{"formula": "barium zinc oxide BaZnO2", "sg": "P3121, trigonal", "case": "-2% strain applied along the [1-100] axis", "xc": "DFT-HSE06", "computed band gap [eV]": 4.0}
{"formula": "CaFe2SiP", "sg": "I4mm, tetragonal", "xc": "MACE-MPA-0 (machine-learned potential)", "lowest optical phonon at the zone centre (negative if imaginary) [cm⁻¹]": 178.1}
{"formula": "hafnium vanadium gallium carbide HfV3Ga2C2", "sg": "P3m1, trigonal", "xc": "DFT-r2SCAN", "resistivity from phonons at 300 K (in the basal plane) [μΩ cm]": 40.38, "resistivity from phonons at 300 K (along c) [μΩ cm]": 69.55, "electron-phonon coupling constant λ": 0.398, "electrons' mean free path at 300 K [nm]": 4.227}
{"formula": "Zr2AuAl3 intermetallic", "sg": "R-3m, rhombohedral", "xc": "DFT (LDA)", "density of states within about 0.2 eV of the Fermi level [states/eV per atom]": 0.737}
{"formula": "MgHfAsP", "sg": "P2/m, monoclinic", "xc": "HISS", "computed band gap [eV]": 0.0}
{"formula": "scandium zirconium bismuth antimonide Sc2Zr2BiSb", "sg": "I4mm, tetragonal", "case": "keeping the Sc2Ti2BiSb lattice", "xc": "PET-OMat-S (machine-learned potential)", "remark": "without LO-TO splitting", "highest zone-center phonon frequency [cm⁻¹]": 246}
{"formula": "barium calcium zinc telluride BaCaZnTe3", "sg": "Cmcm, orthorhombic", "xc": "DFT-PBEsol", "formation energy [eV per atom]": -1.3}
{"formula": "Ga2Al2PSb2As", "sg": "C2, monoclinic", "xc": "DFT-HSE06", "computed band gap [eV]": 1.5}
{"formula": "Pd2AgZn", "sg": "Fm-3m", "case": "at 4 GPa", "xc": "DFT-r2SCAN", "volume [Å³ per atom]": 15}
{"formula": "C15 TaCr2", "case": "-1% strain applied along the [111] axis", "xc": "DFT-HSE06", "remark": "without LO-TO splitting", "highest zone-center phonon frequency [cm⁻¹]": 420}
{"formula": "zinc oxide ZnO", "sg": "P3m1, trigonal", "xc": "Tersoff (force field)", "lowest optical phonon at the zone centre (negative if imaginary) [cm⁻¹]": 66.30}
{"formula": "manganese vanadium oxide MnV2O4", "sg": "Fd-3m, cubic", "experiment": "volume 11.04 Å³/atom (diffraction)", "xc": "PET-OMat-S (machine-learned potential)", "remark": "not the ground state", "volume [Å³ per atom]": 12}
{"formula": "Pt3TeSe5", "sg": "P3m1, trigonal", "xc": "optB88-vdW", "volume [Å³ per atom]": 23}
{"formula": "strontium aluminum carbide SrAl2C2", "sg": "P-3m1, trigonal", "case": "biaxial ε∥ = +0.8%, (0001) plane", "xc": "PET-OMat-S (machine-learned potential)", "volume [Å³ per atom]": 15}
{"formula": "rutile SnO2", "sg": "P42/mnm, tetragonal", "case": "biaxial ε∥ = +3.6%, (110) plane", "experiment": "unstrained SnO2 (P42/mnm): volume 11.92 Å³/atom (diffraction)", "xc": "PET-OMat-S (machine-learned potential)", "volume [Å³ per atom]": 13}
{"formula": "strontium calcium oxide SrCa4O5", "sg": "C2/m, monoclinic", "xc": "PBEsol+D3(BJ)", "remark": "doubtful: it includes the strain energy of another functional's geometry", "formation energy [eV per atom]": -3.2}
{"formula": "NbPt intermetallic", "sg": "Pmma, orthorhombic", "case": "strained +3.6% in shear between [010] and [001]", "experiment": "unstrained NbPt (phase not stated): band gap 0 eV (a metal, no gap)", "xc": "PBEsol+SOC", "computed band gap [eV]": 0.0}
{"formula": "AgAlSiS4", "sg": "I-4, tetragonal", "xc": "DFT-PBEsol", "long-wavelength refractive index (mean over directions)": 2.462, "birefringence (extraordinary less ordinary index)": -0.064}
{"formula": "cesium tin aluminum fluoride CsSnAlF6", "sg": "P1, triclinic", "xc": "DFT-r2SCAN", "remark": "doubtful", "lowest optical phonon at the zone centre (negative if imaginary) [cm⁻¹]": 26.26, "mean electronic relative permittivity": 2.337, "long-wavelength refractive index (mean over directions)": 1.529}
{"formula": "Ti2V3Mn intermetallic", "sg": "R-3m, rhombohedral", "xc": "MACE-MPA-0 (machine-learned potential)", "formation energy [eV per atom]": -0.1}
{"formula": "CdZnTe2", "sg": "Pmm2", "case": "+1% biaxial strain in the (001) plane", "xc": "bond-order (force field)", "remark": "without LO-TO splitting", "highest zone-center phonon frequency [cm⁻¹]": 234}
{"formula": "zirconium ruthenium antimonide ZrRu2Sb", "sg": "P4/mmm, tetragonal", "xc": "DFT-HSE06", "remark": "doubtful: it includes the strain energy of another functional's geometry", "formation energy [eV per atom]": -0.6}
{"formula": "HfOsIrAl intermetallic", "sg": "F-43m, cubic", "xc": "PET-OMAD-S+D3(BJ) (machine-learned potential)", "bulk modulus [GPa]": 243}
{"formula": "bismuthinite (Bi2S3)", "sg": "Pnma", "xc": "rVV10", "highest zone-centre vibration of the computed cell [cm⁻¹]": 279.4}
{"formula": "moganite (SiO2)", "experiment": "SiO2 (amorphous, fused quartz): static permittivity 3.9 (at 1 MHz)", "xc": "DFT-r2SCAN", "static dielectric constant": 4}
{"formula": "HgCd3S2Se2", "sg": "R3m", "xc": "OFR2", "volume [Å³ per atom]": 27}
{"formula": "V5Ru intermetallic", "sg": "Cmmm, orthorhombic", "xc": "DFT-PBEsol", "formation energy [eV per atom]": -0.2}
{"formula": "LuAgOS", "sg": "Cmme, orthorhombic", "xc": "DFT-r2SCAN", "formation energy [eV per atom]": -2.1}
{"formula": "TiIr5P", "sg": "P4/mmm", "xc": "DFT-PBEsol", "elastic constant C33 [GPa]": 507.4, "elastic constant C44 [GPa]": 155.7, "Poisson's ratio (Hill average)": 0.278, "longitudinal speed of sound in a polycrystal [km/s]": 5.515, "transverse speed of sound in a polycrystal [km/s]": 3.060, "elastic Debye temperature [K]": 419.4}
{"formula": "MgTiZn intermetallic", "sg": "P4/nmm, tetragonal", "case": "keeping the MgHfZn lattice", "xc": "DFT-PBEsol", "remark": "without LO-TO splitting", "highest zone-center phonon frequency [cm⁻¹]": 242}
{"formula": "barium lanthanum tantalum oxide Ba2LaTaO6", "sg": "R-3, rhombohedral", "case": "biaxial ε∥ = -3%, (0001) plane", "xc": "HSE06+BSE", "remark": "doubtful", "binding energy of the lowest direct exciton [eV]": 0.651, "energy of the lowest bright exciton [eV]": 4.753, "refractive index at 589 nm with excitons": 2.188}
{"formula": "Mo2Ru3Ir2Rh intermetallic", "sg": "Amm2, orthorhombic", "xc": "optPBE-vdW", "density of states within about 0.2 eV of the Fermi level [states/eV per atom]": 0.582}